Simulation summary

Calculations on RuNi3Ge2Si2 [Pm] with DFT-PBEsol yield an average Ru-site bond length (10 nearest neighbors) of 2.594 angstrom.
With DFT-PBE, we obtain for GaB5P6 [Cm] a cell volume per atom of 13 A^3/atom.
With DFT-PBE, we obtain for Zr3GeO8 [Pmmm] a lowest optical-branch frequency at the BZ center (negative for an imaginary mode) of 66.96 1/cm.
With DFT (LDA), we obtain for NbMo [Cmmm] a DOS within ~0.2 eV of EF of 0.630 states/eV per atom and a Fermi velocity averaged over the Fermi surface of 7.639 10⁵ m/s.
With TPSS, we obtain for Ba2CdHgO4 [Pmn21] (remark: doubtful: it includes the strain energy of another functional's geometry) an E_form of -1.7 eV per atom.
With DFT-PBE, we obtain for LiBiGe2O6 [P4/mmm] (P = 3 GPa) a lowest optical-branch frequency at the BZ center (negative for an imaginary mode) of -225.0 1/cm.
With PBE+U, we obtain for Pb2MnO3F [P4/nmm] a total magnetic moment per atom of 0.6 μB per atom.
With PET-OMAD-S (machine-learned potential), we obtain for WC-type NbN (P = 9 GPa) a cell volume per atom of 10 A^3/atom. Measurements on NbN (P-6m2) at ambient pressure find a volume of 10.44 Å³/atom (diffraction).
With HSE06@PBE, we obtain for PbZrO3 [P4mm] a computed energy gap of 3.2 eV.
With GLLB-SC, we obtain for a sheet of LiBiBr4 a computed Eg^dir of 4.588 eV.
With PET-OMat-S (machine-learned potential), we obtain for SnGeC [Imm2] an E_form of 0.6 eV per atom.
With DFT-PBE, we obtain for SiGe [Amm2] (+2.4% biaxial strain in the (100) plane) (remark: without LO-TO splitting) a highest phonon wavenumber at q = 0 (without LO–TO splitting) of 426 1/cm. When Si0.5Ge0.5 (diamond-type random alloy, Fd-3m) is measured, the highest zone-centre phonon is 490 cm⁻¹ (film, 300 K, Raman scattering).
Calculations on Ga3InSb4 [P3m1] with DFT-r2SCAN (remark: without LO-TO splitting) yield a highest phonon wavenumber at q = 0 (without LO–TO splitting) of 217 1/cm.
Calculations on TiTaO4 [P-4m2] with DFT-PBEsol yield a unit-cell parameter a of 3.459 angstrom, a unit-cell edge length c of 5.047 angstrom, a mass per unit volume of 8.053 g/cm³ and a ⟨dNN⟩ of 1.977 angstrom.
With DFT-PBEsol, we obtain for Mg4CGe [P4/mmm] a mass per unit volume of 2.913 g/cm³, a ⟨dNN⟩ of 2.515 angstrom, a unit-cell parameter a of 4.154 angstrom, a unit-cell edge length c of 6.006 angstrom and an average C-site bond length (8 nearest neighbors) of 2.489 angstrom.
Calculations on WTi3N4 [P-3m1] with DFT (LDA) yield a DOS within ~0.2 eV of EF of 0.417 states/eV per atom.
With DFT-PBEsol, we obtain for ZrNbTi2Si4 [Pmmm] an E_form of -0.6 eV per atom.
With revPBE, we obtain for YGaAl2N4 [P-42m] a conduction-band effective mass of 0.24 m0.
With DFT-PBEsol, we obtain for GeSi3 [R3m] a computed Eg^dir of 0.966 eV.
With TPSS, we obtain for CoCu [R-3m] a total magnetic moment per atom of 0.8 μB per atom.
With DFT-PBEsol, we obtain for Co3Ag [Imm2] (under +1.5% shear between [001] and [010]) a DOS within ~0.2 eV of EF of 0.891 states/eV per atom, a spin polarization near the Fermi level of -63.16 %, a maximum site-projected spin moment of 1.694 μ_B, an E(ε) − E(0) of 0.290 meV per atom and a shear stress of 0.505 GPa.
With DFT-PBEsol, we obtain for LiLaW2Se8 [I-4] a cell volume per atom of 26 A^3/atom.
With DFT-PBEsol, we obtain for NdAuCd [P63/mmc] a total magnetic moment per atom of 1.2 μB per atom.
Calculations on TiGeSi [F222] ([100] axis strained uniaxially by -3%) with CHGNet 0.3.0 (machine-learned potential) yield an E(ε) − E(0) of 4.178 meV per atom and a uniaxial stress (+ tensile, − compressive) of -3.077 GPa.
Calculations on TaNbN2 [P-6m2] (+1% (0001) biaxial strain) with DFT-PBE yield a unit-cell parameter a of 3.003 angstrom, a unit-cell edge length c of 5.563 angstrom, a mass per unit volume of 11.54 g/cm³, a ⟨dNN⟩ of 2.221 angstrom, a minimum distance from Ta to its nearest neighbors of 2.220 angstrom and a distance from tantalum to the furthest atom in its first coordination sphere of 2.220 angstrom.
Calculations on Zr6NbN7 [R-3m] with DFT-PBE yield a DOS within ~0.4 eV of EF of 0.337 states/eV per atom.
With DFT-PBEsol, we obtain for VSnS4 [Imma] a computed energy gap of 0.0 eV.
With DFT-PBE, we obtain for Mn3PtZn4 [Cmmm] (spins alternating (100) planes) a DOS within ~0.4 eV of EF of 0.620 states/eV per atom and a maximum site-projected spin moment of 3.402 μ_B.
Calculations on SrCu4As2 [R-3m] (-2% (0001) biaxial strain) with MACE-MPA-0 (machine-learned potential) yield a cell volume per atom of 17 A^3/atom. In the lab, unstrained SrCu4As2 (R-3m) shows a volume of 17.08 Å³/atom (diffraction).
Calculations on BaSrZr2O6 [Amm2] with DFT-PBEsol yield a lowest optical-branch frequency at the BZ center (negative for an imaginary mode) of -29.87 1/cm.
With MACE-MPA-0 (machine-learned potential), we obtain for PbFe2SnO6 [P4/mmm] a lowest optical-branch frequency at the BZ center (negative for an imaginary mode) of -186.4 1/cm.
Calculations on rock-salt LaS [Fm-3m] with AM05 yield a C44 of 24.01 GPa, a polycrystalline Poisson's ratio ν (Hill average) of 0.288, a vL (polycrystal) of 5.009 km/s, a transverse elastic wave velocity in the polycrystal of 2.732 km/s and a θD^el of 312.4 K. Measurements on it find a Debye temperature of 276 K (NaCl type, calorimetric, from specific heat at helium temperatures).